Calculated properties

r2SCAN meta-GGA run on tetragonal C₂CoSc [P4/nmm, No. 129] finished: atomic volume = 10 Å^3/atom
r2SCAN meta-GGA run on Sc5SbSe5 [C2/m] finished: atomic volume = 23 Å^3/atom
r²SCAN+rVV10 run on (Bi₀.₆₂₅Sb₀.₃₇₅)₂S₃ [Pnma, No. 62], substitutionally disordered alloy finished: atomic volume = 25 Å^3/atom
r2SCAN meta-GGA run on tetragonal BaMo₄O₁₆P₂ [I4̄2m, No. 121] finished: atomic volume = 14 Å^3/atom [experimental value: volume 13.55 Å³/atom (diffraction)]
r²SCAN+rVV10 run on Sb₂S₁.₈₇₅Se₁.₁₂₅ [Pnma, No. 62], substitutionally disordered alloy finished: atomic volume = 26 Å^3/atom
r2SCAN meta-GGA run on SrZr0.5Sn0.5O3 [I4/mcm], random alloy (remark: The cell didn't keep the structure that is given, since the atoms of one kind of site moved 0.34 Å together, so its values are those of a distorted form) finished: atomic volume = 14 Å^3/atom
r²SCAN+rVV10 run on monoclinic Ni₂STaTe₂ [P2₁/m, No. 11] finished: atomic volume = 21 Å^3/atom
r²SCAN+rVV10 run on InGaP (In content 75.4%) [F4̄3m, No. 216], substitutionally disordered alloy finished: atomic volume = 24 Å^3/atom
r2SCAN meta-GGA run on V0.5Zr0.5N [Fm-3m], random alloy finished: atomic volume = 11 Å^3/atom
r²SCAN+rVV10 run on monoclinic AsS₂Sb₂ [C2/m, No. 12] finished: atomic volume = 25 Å^3/atom [experimental value: volume 24.04 Å³/atom (diffraction)]
r2SCAN meta-GGA run on orthorhombic BaFeO₅Sr₂ [Immm, No. 71] finished: atomic volume = 15 Å^3/atom
r²SCAN+rVV10 run on claudetite II (As2O3) [P21/c] finished: atomic volume = 16 Å^3/atom [experimental value: volume 15.74 Å³/atom (diffraction)]
r²SCAN+U run on Sr4NiO6 [R-3c] finished: atomic volume = 14 Å^3/atom
r2SCAN meta-GGA run on CoPdMnAl [Fm3̄m, No. 225], substitutionally disordered alloy finished: atomic volume = 13 Å^3/atom
r²SCAN+rVV10 run on triclinic BiBr₈Hg₂K [P1̄, No. 2] finished: atomic volume = 34 Å^3/atom
r²SCAN+U run on Ni₀.₆₂₅Cu₀.₃₇₅O [Fm3̄m, No. 225], substitutionally disordered alloy finished: atomic volume = 9 Å^3/atom